Compound, Symmetry, Case, expt., Method, Remark, Result
SnV2CGe2, I-4m2, -, -, r2SCAN+rVV10, doubtful: it includes the strain energy of another functional's geometry, enthalpy of formation 0.3 eV atom⁻¹
WHfO4, Cmmm, -, -, PET-OMat-S (machine-learned potential), doubtful: it relaxed to a cell whose proportions differ from the given one's by over 8%, V/N 13 Å^3/atom
ε-iron monosilicide, P213, +0.8% equibiaxial strain in (001), -, SevenNet-l3i5 (machine-learned potential), -, E(ε) − E(0) 0.894 meV/atom; half-trace of the in-plane stress tensor (compression negative) 1.622 GPa
stannite copper cadmium tin selenide, I-42m, +1% equibiaxial strain in (001), -, GGA-PBEsol, doubtful, half-trace of the in-plane stress tensor (compression negative) 0.530 GPa
Ti3VAl2C2, P3m1, -, -, LDA, -, N(E) within ~0.2 eV of EF 0.431 states/eV per atom
MnFe2Ir4Ni5, Pmmm, same cell size and shape as MnFe2Co4Ni5, -, GGA-PBEsol, -, mean NN distance 2.430 angstrom; average distance from the Ir site to its 12 nearest neighbors 2.473 angstrom
zinc-blende Si0.5Ge0.5, -, -, -, r²SCAN, -, calculated smallest direct gap 2.083 eV
AlB5N6, P3m1, uniaxial strain ∥ [1-100]: -2%, -, HSE06@PBE, -, calculated smallest direct gap 5.900 eV
scheelite-type silver pertechnetate, -, under an applied pressure of 3 GPa, "AgTcO4 (I41/a) at ambient pressure: volume = 13.84 Å³/atom (100 K, diffraction)", GGA-PBE, -, V/N 14 Å^3/atom
ordered MoSe0.5S1.5, -, "sheet, in-plane εxx = εyy = -1.6%", -, Stillinger-Weber (force field), without LO-TO splitting, ω_max(Γ) 497 cm-1
Ti3InN4, Pm-3m, -, -, MACE-MPA-0 (machine-learned potential), -, bulk elastic modulus 250 GPa
ordered CdS0.25Se0.75, Pmm2, under an applied pressure of 2 GPa, -, rev-vdW-DF2, -, ρ 6.827 g cm⁻³; mean NN distance 2.754 angstrom; average distance from the Cd site to its 3 nearest neighbors 2.777 angstrom
Ti3Co2NiSi3, Amm2, +2.25% biaxial strain in the (001) plane, -, GGA-PBE, -, N(E) within ~0.2 eV of EF 0.764 states/eV per atom; E(ε) − E(0) 13.26 meV/atom; half-trace of the in-plane stress tensor (compression negative) 7.110 GPa
A15 V3Au, Pm-3n, -, a = 4.88 Å (A15), GGA-PBEsol, -, ρ 10.45 g cm⁻³; mean NN distance 2.475 angstrom; cell parameter a 4.808 angstrom; average distance from the Au site to its 12 nearest neighbors 2.688 angstrom
NbTiO4, P21/c, -, -, SCAN, doubtful: it includes the strain energy of another functional's geometry, ΔE (vs. P4/mmm phase) -184.4 meV/atom
B2NP, P3m1, -, -, MACE-MPA-0 (machine-learned potential), -, V/N 9 Å^3/atom